- YAl<sub>2</sub>Si<sub>2</sub> in P-3m1: DFT (PBEsol) lowest optical phonon at the zone centre (negative if imaginary) 151.4 cm⁻¹
- Sc<sub>2</sub>Ni<sub>2</sub>SnS in R3m, (0001) biaxial strain, ε = +2%: DFT (PBEsol) volume 17.3 Å³ per atom
- RuMoSi<sub>4</sub> in P4/mmm: SevenNet-0 (machine-learned potential) energy of formation -0.43 eV per atom
- Ba<sub>3</sub>TaTi<sub>2</sub>O<sub>9</sub> in P4/mmm: MACE-MPA-0 (machine-learned potential) energy of formation -3.19 eV per atom
- AgLuS<sub>2</sub> in R-3m: LDA (VWN)+SOC hole mass (harmonic mean over directions) 0.306 m_e
- PdNi<sub>2</sub> in P6<sub>3</sub>/mmc, at a pressure of 2.5 GPa: PET-OMat-S (machine-learned potential) volume 12.5 Å³ per atom
- cubic rubidium nickel fluoride in Pm-3m: RPBE shear modulus (Hill average) 39.35 GPa, Young's modulus (Hill average) 99.21 GPa, highest zone-centre vibration of the computed cell 413.7 cm⁻¹, largest spin moment on one atom 1.612 μB, Poisson's ratio (Hill average) 0.261, longitudinal speed of sound in a polycrystal 5.176 km/s
- ordered Sn<sub>0.25</sub>Si<sub>0.75</sub>C in P-43m, [111] axis strained uniaxially by -1.2%: GW (G₀W₀@PBE) calculated band gap 2.38 eV
- Sr<sub>2</sub>ZrHfO<sub>6</sub> in Pmm2: vdW-DF-cx (remark: doubtful: it includes the strain energy of another functional's geometry) energy of formation -3.57 eV per atom
- strontium nickel tungstate (Sr<sub>2</sub>NiWO<sub>6</sub>) in I4/m, at a pressure of 10 GPa: PET-OMat-S (machine-learned potential) volume 12.0 Å³ per atom [measured: Sr2NiWO6 (I4/m) at ambient pressure: volume 12.22 Å³/atom (diffraction)]
- zinc metatitanate (ZnTiO<sub>3</sub>) in Imma: CHGNet 0.3.0 (machine-learned potential) (remark: without LO-TO splitting) top optical phonon 737 cm⁻¹
- K2SeO in P63mc: DFT-LDA mean electron mass 0.68 electron masses
- ordered Sb<sub>2</sub>Se<sub>0.5</sub>Te<sub>2.5</sub> in P1: PBE+D3(BJ) (remark: doubtful: it relaxed to a cell whose proportions differ from the given one's by over 8%; without LO-TO splitting) top optical phonon 174 cm⁻¹
- InSbTe<sub>3</sub>, 2D sheet, in-plane ε<sub>xx</sub> = ε<sub>yy</sub> = +3.2%: DFT (PBEsol) energy relative to the unstrained cell 12.93 meV/atom, mean in-plane stress, positive in tension 2.134 N/m
- ordered NiGe<sub>0.5</sub>Si<sub>0.5</sub> in P2<sub>1</sub>/m, at a pressure of 8 GPa: DFT-LDA density of states at the Fermi level 0.246 states/eV per atom
- WReSe4, sheet: PBEsol+SOC work function 4.74 eV
- ZnGa<sub>2</sub>S<sub>2</sub>Se<sub>2</sub> in Cmm2: SevenNet-0+D3(BJ) (machine-learned potential) shear modulus (Hill average) 22.99 GPa, Young's modulus (Hill average) 59.45 GPa, Poisson's ratio (Hill average) 0.293, longitudinal speed of sound in a polycrystal 4.141 km/s, transverse speed of sound in a polycrystal 2.240 km/s, elastic Debye temperature 265.2 K
- AlSbFe<sub>2</sub>O<sub>6</sub> in R3: r2SCAN0 net moment 0.00 μB per atom
- diamond cubic Si in Fd-3m: DFT (PBE) shear modulus (Hill average) 63.70 GPa, Young's modulus (Hill average) 154.0 GPa, elastic constant C11 153.5 GPa, elastic constant C12 55.68 GPa, elastic constant C44 76.02 GPa [measured: shear modulus 66.2 GPa, Young's modulus 160 GPa (298 K), C11 165.8 GPa (single crystal, 300 K), C12 63.9 GPa (diamond, 300 K), C44 80 GPa (cubic)]
- ZrWO<sub>5</sub> in I4mm: r2SCAN meta-GGA energy of formation -2.74 eV per atom
- B2 CaTl, applied [001]–[110] shear of +3.38%: DFT-LDA calculated band gap 0.00 eV
- hexagonal molybdenum disilicide: PW91 (remark: doubtful: it includes the strain energy of another functional's geometry) energy of formation -0.41 eV per atom [measured: MoSi2 (tetragonal, I4/mmm): formation enthalpy -131.8 kJ/mol (298 K)]
- In4SiGe3O14 in R-3m, -2% uniaxial strain along [1-100]: r2SCAN meta-GGA (remark: doubtful) hole mass (harmonic mean over directions) 2.502 m_e
- ordered FeGe<sub>0.5</sub>Si<sub>0.5</sub> in P-6m2, (0001) biaxial strain, ε = +3%: DFT (PBE) net moment 0.53 μB per atom [measured: unstrained FeGe0.5Si0.5 (alloy, P213): saturation moment per atom 0.1 μB (polycrystal, spontaneous moment)]